{"compound": "SnTiS₄", "space_group": "No. 82", "system": "uniaxial strain ∥ [001]: +1.5%", "method": "DFT (LDA)", "remark": "doubtful", "relative permittivity ε_r (electronic contribution, averaged over directions)": 8.326}
{"compound": "AlN", "space_group": "F-43m", "system": "on the lattice of GaN", "measured": "unstrained AlN (zinc blende, F-43m): electronic permittivity = 4.2", "method": "DFT-PBE", "relative permittivity ε_r (electronic contribution, averaged over directions)": 4.773}
{"compound": "LiNiO6Br", "space_group": "P312", "method": "DFT-PBE", "remark": "doubtful", "relative permittivity ε_r (electronic contribution, averaged over directions)": 7.158}
{"compound": "La₂O₃", "space_group": "No. 191", "system": "biaxially strained by -2% in the (0001) plane", "measured": "unstrained La2O3 (P-3m1): electronic permittivity = 4 (from refractive index squared), refractive index = 2.03 (at 589 nm)", "method": "DFT (LDA)", "relative permittivity ε_r (electronic contribution, averaged over directions)": 3.765, "zero-frequency electronic refractive index (directional average)": 1.940}
{"compound": "rocksalt PbTe", "system": "uniaxial strain ∥ [001]: -2%", "measured": "unstrained PbTe (Fm-3m): electronic permittivity = 33 (300 K), refractive index = 5.7 (infrared)", "method": "DFT-PBE", "remark": "doubtful", "relative permittivity ε_r (electronic contribution, averaged over directions)": 27.10, "zero-frequency electronic refractive index (directional average)": 5.206}
{"compound": "periclase (MgO)", "system": "at 5 GPa", "measured": "MgO (Fm-3m) at ambient pressure: refractive index = 1.735 (at 589 nm); MgO (rocksalt, Fm-3m) at ambient pressure: electronic permittivity = 2.95 (single crystal, 295 K, infrared reflectance)", "method": "DFT-PBEsol", "relative permittivity ε_r (electronic contribution, averaged over directions)": 3.129, "zero-frequency electronic refractive index (directional average)": 1.769, "birefringence (n_e − n_o)": 0.000}
{"compound": "ordered SnS₁.₅Se₀.₅", "space_group": "No. 156", "method": "PBE+D3(BJ)", "remark": "doubtful", "relative permittivity ε_r (electronic contribution, averaged over directions)": 9.071}
{"compound": "cubic BSb", "method": "DFT-PBEsol", "relative permittivity ε_r (electronic contribution, averaged over directions)": 11.37, "zero-frequency electronic refractive index (directional average)": 3.371, "birefringence (n_e − n_o)": 0.000}
{"compound": "B1 NaCl", "measured": "electronic permittivity = 2.25 (cubic), refractive index = 1.54 (visible)", "method": "r2SCAN+D3(BJ)-ATM", "relative permittivity ε_r (electronic contribution, averaged over directions)": 2.437, "zero-frequency electronic refractive index (directional average)": 1.561, "birefringence (n_e − n_o)": 0.000}
{"compound": "YInN2", "space_group": "P3m1", "method": "DFT-PBEsol", "relative permittivity ε_r (electronic contribution, averaged over directions)": 9.496, "zero-frequency electronic refractive index (directional average)": 3.082}
{"compound": "ordered CsBr₀.₅I₀.₅", "space_group": "No. 123", "system": "biaxially strained by -1% in the (001) plane", "method": "DFT (LDA)", "relative permittivity ε_r (electronic contribution, averaged over directions)": 3.207}
{"compound": "HfSnO₄", "space_group": "No. 65", "method": "DFT (LDA)", "relative permittivity ε_r (electronic contribution, averaged over directions)": 4.513, "zero-frequency electronic refractive index (directional average)": 2.124}